{"formula": "hexagonal diamond tin", "sg": "No. 194", "case": "(101̄0) facet, 4.0 Å slab, dangling bonds saturated with H", "xc": "PBEsol", "distance between the slab's top and bottom atomic planes, not counting H [Å]": 1.231, "closest contact distance among atoms other than hydrogen [Å]": 2.787}
{"formula": "rhombohedral Sb", "sg": "R-3m", "case": "neutral C interstitial, 32-atom cell, from the pure elements", "xc": "PBEsol", "E_f [eV]": 3.6}
{"formula": "TaMnGe₄", "sg": "No. 12", "case": "(100) facet, slab thickness = 8.2 Å", "xc": "PBEsol", "E_surf [J/m2]": 1.2}
{"formula": "Ti₂MoWS₈", "sg": "No. 6", "xc": "rev-vdW-DF2", "volume [Å^3/atom]": 18}
{"formula": "LaAlO₃ (LAO)", "sg": "No. 63", "case": "neutral vacancy on the Al sublattice (site 1 of 2), 30 atoms/cell", "xc": "PBEsol", "computed maximum gap around the Fermi energy [eV]": 3.842, "computed ε(lowest unoccupied) − ε(highest occupied) [eV]": 0.313, "lab value": "undoped LaAlO3 (perovskite, R-3c): band gap 5.6 eV"}
{"formula": "FePtNi", "sg": "No. 156", "xc": "PBEsol", "net magnetic moment μ [μB/atom]": 1.2}
{"formula": "Bi3SbTe6", "sg": "Cm", "case": "sheet, 2 layers", "xc": "r²SCAN", "remark": "doubtful", "ionisation energy [eV]": 5.1}
{"formula": "WMoSe₃Te", "sg": "No. 12", "case": "freestanding sheet, 2L", "xc": "r²SCAN", "computed E_gap [eV]": 1.1}
{"formula": "WNbO₄", "sg": "No. 65", "case": "(010) facet, slab thickness = 3.5 Å", "xc": "PBE", "DOS within ~0.2 eV of EF [states/eV per atom]": 0.628}
{"formula": "3R-niobium disulfide", "xc": "optB88-vdW", "volume [Å^3/atom]": 20}
{"formula": "CoPd", "sg": "No. 12", "case": "(001) facet, slab thickness = 8.7 Å", "xc": "BLYP", "DOS within ~0.2 eV of EF [states/eV per atom]": 1.298, "spin polarisation near the Fermi level [%]": -79.86, "maximum local spin moment [μB]": 1.920}
{"formula": "WS₂ (tungsten disulfide)", "sg": "No. 194", "xc": "PBE+D3(BJ)", "volume [Å^3/atom]": 17, "lab value": "volume 17.68 Å³/atom (diffraction)"}
{"formula": "Bi2Br3I3", "sg": "Cm", "xc": "PBE+D3(BJ)", "volume [Å^3/atom]": 39}
{"formula": "InAu3O2", "sg": "Pmma", "xc": "r²SCAN", "ΔHf [eV per atom]": -0.1}
{"formula": "ordered MoSe₀.₅Te₁.₅", "sg": "No. 156", "case": "substitutional As on the Se site, 1 out of 4", "xc": "r2SCAN+D3(BJ)", "a [Å]": 3.489, "length of lattice vector c [Å]": 13.60, "⟨d⟩ from the doped site to its 3 NNs [Å]": 2.529, "relative variation of the volume per atom [%]": -0.857}
{"formula": "Cu₂InAlO₄", "sg": "No. 164", "case": "(112̄0) facet, slab thickness = 4.6 Å", "xc": "PBEsol", "electron affinity [eV]": 4.2}
{"formula": "ordered Mg₀.₂₅Zn₀.₇₅Te", "sg": "No. 215", "xc": "PBE", "ρ [g/cm3]": 4.936, "average nearest-neighbor distance [Å]": 2.702, "a [Å]": 6.265, "average distance from Mg to its 4 nearest neighbors [Å]": 2.785, "average distance from Zn to its 4 nearest neighbors [Å]": 2.690}
{"formula": "Ba₂Sr₂Hf₃ZrO₁₂", "sg": "No. 2", "xc": "r²SCAN", "ρ [g/cm3]": 7.449, "average nearest-neighbor distance [Å]": 2.203, "a [Å]": 5.852, "lattice parameter b [Å]": 5.855, "length of lattice vector c [Å]": 8.254, "average distance from Hf to its 6 nearest neighbors [Å]": 2.077}
{"formula": "Mg2SSe", "sg": "P3m1", "case": "(11-20) surface, 8.3 Å film", "xc": "HSE06", "electron affinity [eV]": 3.0}
{"formula": "CoCuSi4", "sg": "R-3m", "case": "(11-20) surface, 7.7 Å film", "xc": "PET-OMat-S (machine-learned potential)", "E_surf [J/m2]": 1.1}
{"formula": "LiAgNb₂N₃F₃", "sg": "No. 5", "xc": "SevenNet-0 (machine-learned potential)", "remark": "doubtful: the cell and its end members may not have kept one structure", "mixing enthalpy with respect to C2 Li₂Nb₂N₃F₃ and C2 Ag₂Nb₂N₃F₃ [meV/atom]": -2.860}
{"formula": "sudburyite (palladium antimonide)", "sg": "No. 194", "case": "(101̄0) facet, slab thickness = 10.6 Å", "xc": "PBEsol", "E_surf [J/m2]": 0.9}
{"formula": "CuSe (copper(II) selenide)", "sg": "No. 129", "xc": "optB88-vdW", "DOS within ~0.4 eV of EF [states/eV per atom]": 0.673}
{"formula": "AgTaO3", "sg": "R-3c", "case": "(11-20) surface, 5.5 Å film", "xc": "PBEsol", "average nearest-neighbor distance [Å]": 1.950, "film thickness (nucleus to nucleus) [Å]": 4.818, "smallest interatomic separation [Å]": 1.829}
{"formula": "Bi₂O₂Se (bismuth oxyselenide)", "sg": "No. 139", "case": "neutral vacancy on the O sublattice, 25 atoms/cell", "xc": "HSE06@PBE", "computed maximum gap around the Fermi energy [eV]": 1.038, "computed ε(lowest unoccupied) − ε(highest occupied) [eV]": 1.038}
{"formula": "ordered Ga₀.₂Al₀.₈P", "sg": "No. 82", "case": "substitutional Ge on the P site (next to 4 Al), 1 out of 15", "xc": "vdW-DF-cx", "remark": "doubtful: it includes the strain energy of another functional's geometry", "substitution energy [eV]": 2.4}
{"formula": "WTaSe₂Te₂", "sg": "No. 156", "case": "substitutional Bi on the Se site (next to 3 W), 1 out of 8", "xc": "rev-vdW-DF2", "substitution energy [eV]": 2.1}
{"formula": "ordered Mg₀.₅Zn₀.₅O", "sg": "No. 156", "case": "(112̄0) facet, slab thickness = 4.9 Å", "xc": "HSE06@PBE", "electron affinity [eV]": 3.3}
{"formula": "PtNiSi2", "sg": "Pmc21", "case": "(010) surface, 17.6 Å film", "xc": "PBEsol", "E_vac − EF [eV]": 4.8}
{"formula": "PtPdSe₂S₂", "case": "freestanding sheet", "xc": "MS2", "remark": "doubtful", "ionisation energy [eV]": 5.9}
{"formula": "RuIr₅", "sg": "No. 12", "case": "(010) facet, slab thickness = 8.1 Å", "xc": "LDA", "remark": "doubtful", "DOS within ~0.2 eV of EF [states/eV per atom]": 1.158}
{"formula": "Ba₂FeNbO₆ (barium iron niobate)", "sg": "No. 123", "xc": "WC", "remark": "not the ground state; doubtful: it includes the strain energy of another functional's geometry", "ΔHf [eV per atom]": -2.6}